[DFT-HSE06] cesium iodate [#160]: formation energy per atom = -0.87 eV/atom; vs experimental value: CsIO3 (phase not stated): formation enthalpy -525.9 kJ/mol (298 K)
[B3LYP] chalcopyrite-type zinc germanium phosphide: G_iso = 52.6 GPa, isotropic modulus of elasticity E = 127 GPa, isotropic Poisson's ratio = 0.210, elastic stiffness coefficient c11 = 123 GPa, elastic stiffness coefficient c12 = 46.6 GPa, elastic stiffness coefficient c13 = 48.9 GPa
[rVV10] MgAgAs-type ErPdSb: bulk modulus = 89 GPa
[revPBE+D3] tetragonal CsAuI₃ perovskite [#139]: lattice parameter a = 8.255 Å, c = 12.051 Å; vs experimental value: a = 8.285, c = 12.085 Å (tetragonal distorted perovskite, single crystal, 298 K, single-crystal X-ray diffraction)